Calculated properties

According to r2SCAN0, MgZn3Se2Te2 (P3m1, #156) (at 2 GPa) has a calculated Eg of 2.8 eV. At the DFT-PBEsol level, Sr6Bi3IBr2 (C2/m, #12) ((001) biaxial strain, ε = +4.5%) shows a calculated Eg of 0.8 eV. According to hybrid DFT (HSE06), CaMgSn (P6_3mc, #186) has a calculated Eg of 0.0 eV. According to DFT (r2SCAN), CuAgIn2Se2Te2 (P1, #1) (shear strain of +2.25% between the [010] and [100] directions) has a calculated Eg of 0.3 eV. At the N12-SX level, SnGe3Se4 (Pm, #6) shows a calculated Eg of 1.2 eV. At the GW (G0W0 from r2SCAN) level, GeClI (Pnma, #62) shows a calculated Eg of 3.7 eV. Measurements on MgSnO3 (phase not stated) find an optical gap of 3.38 eV (film, direct allowed, spray-deposited from 1:1 Mg:Sn solution, annealed at 500 C, Tauc plot). According to hybrid DFT (HSE06), ilmenite-type magnesium metastannate has a calculated Eg of 4.5 eV. According to hybrid DFT (HSE06), Sn4Si3Ge (Cm, #8) has a calculated Eg of 0.4 eV. At the r2SCAN+rVV10 level, Cs2BaSrBi2 (P-4m2, #115) shows a calculated Eg of 1.1 eV. According to hybrid DFT (HSE06), Zr4V2CN5 (P3m1) has a calculated Eg of 0.0 eV. According to hybrid DFT (HSE06), Sc3Tl2InS6 (C2/m, #12) has a calculated Eg of 1.1 eV. According to PBEsol+D3(BJ), SrLa2Se2F4 (I4/mmm) has a calculated Eg of 1.2 eV. At the HSE12 level, AlPbO3 (P-31m, #162) (+0.5% [11-20] uniaxial strain) shows a calculated Eg of 1.8 eV. According to hybrid DFT (HSE06), YAgSSe (R-3m, #166) has a calculated Eg of 2.4 eV. Measurements on TaGe2 (C40, P6222) at ambient pressure find a band gap of 0 eV (a metal, no gap). At the hybrid DFT (HSE06) level, C40 tantalum digermanide (at 5 GPa) shows a calculated Eg of 0.0 eV. At the DFT (r2SCAN) level, Fr2AgBiBr3Cl3 (Fmm2, #42) shows a calculated Eg of 1.9 eV. According to TPSS, TiHfCu2Ge4 (P4mm, #99) has a calculated Eg of 0.0 eV. As measured, unstrained SrNi2As2 (I4/mmm) has a band gap of 0 eV (a metal, no gap). According to HSE12s, SrNi2As2 (I4/mmm, #139) ((100) biaxial strain, ε = +3%) has a calculated Eg of 0.0 eV. Experiment gives Fe (Im-3m) a band gap of 0 eV (a metal, no gap). According to HSE12, A15 Fe (Pm-3n) has a calculated Eg of 0.0 eV. According to MS2, MgZn2As2 (P-3m1, #164) (at the lattice parameters of MgZn2P2) has a calculated Eg of 0.3 eV. At the hybrid DFT (HSE06) level, VIr2Zn (P4/mmm, #123) (+2% (001) biaxial strain, out-of-plane dimension fixed) shows a calculated Eg of 0.0 eV. At the DFT (r2SCAN) level, V2HfWS8 (Pmm2) shows a calculated Eg of 0.0 eV. According to HSE12s, Sn2SSe2Te (P3m1) has a calculated Eg of 0.0 eV. At the r2SCAN+D3(BJ) level, CsGaSbH (P3m1, #156) shows a calculated Eg of 1.0 eV.